First-principles data

At the HSE06 level, Ba2LaRuO6 (R-3) (+3% uniaxial strain along [0001]) shows a calculated E_gap of 2.24 eV.

According to r2SCAN, cubic Mo₁₅Ta (Pm3̄m, No. 221) (+1.5% biaxial strain in the (001) plane, other dimensions held) has a mean nearest-neighbour distance of 2.754 Å, a distance from tantalum to the closest atom in its first coordination shell of 2.779 Å and a maximum distance from Ta to its first-shell neighbors of 2.779 Å.

According to PBEsol, FeCu3C6N6 (P-31m) (on the lattice of FeAg3C6N6) has a N(E) within ~0.4 eV of EF of 0.479 states/eV per atom, a near-EF spin polarization of -44.37 % and a largest atomic spin magnetic moment of 0.601 Bohr magnetons.

According to rVV10, monoclinic C₁₆H₂₈CuN₂O₂ (C2/c, No. 15) (-1.5% biaxial strain in the (100) plane) has a mean atomic volume of 8.5 Å^3/atom. Experimentally, unstrained C16H28CuN2O2 (C2/c) has a volume of 9.14 Å³/atom (173 K, diffraction).

According to r2SCAN+rVV10, monoclinic C₂H₆Zn (P2₁/c, No. 14) has a formation enthalpy of -0.07 eV per atom.

At the rev-vdW-DF2 level, monoclinic CGe₆Si₅ (Pm, No. 6) shows a N(E) within ~0.4 eV of EF of 0.075 states/eV per atom.

According to vdW-DF2, tetragonal CaMoO₃ (I4/mcm, No. 140) has a reflectance (589 nm) of 12.67 %, a n(589 nm) of 0.595, an imaginary refractive index (589 nm) of 0.426, a n(193 nm) of 2.303 and an imaginary refractive index (193 nm) of 0.989.

According to PBEsol, PbMgSSe (R-3m) (R3m order with 12% unlike pairs) has a formation enthalpy of -0.90 eV per atom.

According to r2SCAN, orthorhombic Ba₂CuP₂ (Cmc2₁, No. 36) has a mean atomic volume of 29.5 Å^3/atom.

At the HSE06 level, monoclinic Pb₃Se₂Te (P2/m, No. 10) shows a calculated smallest valence-to-conduction band gap at the same k-point of 0.642 eV.

According to LDA, Al5PSb4 (R3m) (+0.5% biaxial strain in the (0001) plane) (remark: doubtful: the gap is so narrow that the bands may be inverted) has a CBM effective mass of 0.13 m_e.

According to OFR2, rhombohedral IrOSc₃ (R3̄c, No. 167) has a calculated E_gap of 0.00 eV.

According to PBEsol, triclinic C₈H₉NS (P1̄, No. 2) (remark: doubtful: it includes the strain energy of another functional's geometry) has a formation enthalpy of -0.08 eV per atom.

According to PBEsol, CsVBr6 (F-43m) has a mean atomic volume of 34.7 Å^3/atom.

At the PBEsol level, Co2BiSbO8 (Immm) shows a ρ of 7.446 g cm⁻³, a mean nearest-neighbour distance of 1.917 Å, a lattice parameter along the a axis of 6.279 Å, a lattice parameter b of 6.395 Å, a lattice parameter c of 6.406 Å and a ⟨d⟩ from the Co site to its 6 NNs of 1.912 Å.

According to HSE06, antifluorite Cl₆K₂Re (+1.5% uniaxial strain along [001]) (remark: not the ground state) has a ρ of 3.157 g cm⁻³, a mean nearest-neighbour distance of 2.614 Å, a distance from potassium to the closest atom in its first coordination shell of 3.521 Å, a maximum distance from K to its first-shell neighbors of 3.554 Å and a mean transverse strain ε_trans of -0.432 %. As measured, unstrained Cl6K2Re (Fm-3m) has a density of 3.34 g/cm³.